When RbLi2Sb (R-3m) is calculated with r2SCAN, the volume is 30.1 Å³/atom. We ran PBEsol on InB3AsBi3 (Amm2, No. 38) and found that its volume is 22.4 Å³/atom. We ran PBEsol on In2Al3N5 (R3m) (at 20 GPa) and found that its volume is 11.2 Å³/atom. We ran LDA on Au2MgSiTe4 (I-4) and found that its volume is 29.0 Å³/atom. We ran PET-OMat-S (machine-learned potential) on HfNi6Sb (P4/mmm) and found that its volume is 12.9 Å³/atom. When Hf2TiN2 (R-3m) is calculated with HSE06, the volume is 12.9 Å³/atom. We ran HISS on AuIn2 (Fm-3m, No. 225) (-0.8% uniaxial strain parallel to [111]) and found that its volume is 23.3 Å³/atom. Experiment gives unstrained AuIn2 (Fm-3m) a volume of 22.91 Å³/atom (diffraction). When V4CrMo5 (Amm2) is calculated with r2SCAN+rVV10, the volume is 14.1 Å³/atom. We ran AM05 on NbCr2C2 (R-3m) and found that its volume is 10.3 Å³/atom. When M-type LuTaO4 (C2/c) is calculated with MACE-MPA-0 (machine-learned potential), the volume is 12.0 Å³/atom. Experiment gives LuTaO4 (P2/c) a volume of 11.92 Å³/atom (diffraction). When YPdRhGe2 (I-4m2, No. 119) is calculated with r2SCAN, the volume is 17.7 Å³/atom. When ScAl5N6 (P3m1, No. 156) is calculated with PBEsol, the volume is 11.1 Å³/atom. We ran HISS on MnFe2Ni (R-3m, No. 166) and found that its volume is 13.7 Å³/atom. When Ti4Ru (I4/m, No. 87) is calculated with r2SCAN+rVV10, the volume is 15.9 Å³/atom. We ran MACE-MPA-0 (machine-learned potential) on CoAg7 (Fmmm, No. 69) and found that its volume is 17.2 Å³/atom. When Al4NAsSb2 (R3m, No. 160) is calculated with HSE06, the volume is 22.6 Å³/atom. When BSe (R-3m) (at 1.5 GPa) is calculated with rev-vdW-DF2, the volume is 15.7 Å³/atom. We ran PBEsol on Si2S3O (C2, No. 5) ((010) biaxial strain, ε = +1%) and found that its volume is 20.5 Å³/atom. When TiNbSi4C6 (Pmm2, No. 25) is calculated with HSE06, the volume is 11.3 Å³/atom. When La4Sc (R-3m, No. 166) is calculated with r2SCAN, the volume is 34.3 Å³/atom. When Mg3Y6Al2In (Immm, No. 71) is calculated with PET-OMat-S (machine-learned potential), the volume is 25.5 Å³/atom. We ran WC on ordered Ga0.5Al0.5N (P4/mmm, No. 123) and found that its volume is 9.0 Å³/atom. We ran r2SCAN on Na2LiTaS4 (P-42m, No. 111) (-1% uniaxial strain parallel to [100]) and found that its volume is 35.8 Å³/atom. When ordered KCaAs0.5P0.5 (P-4m2, No. 115) is calculated with PET-OMat-S (machine-learned potential), the volume is 32.4 Å³/atom.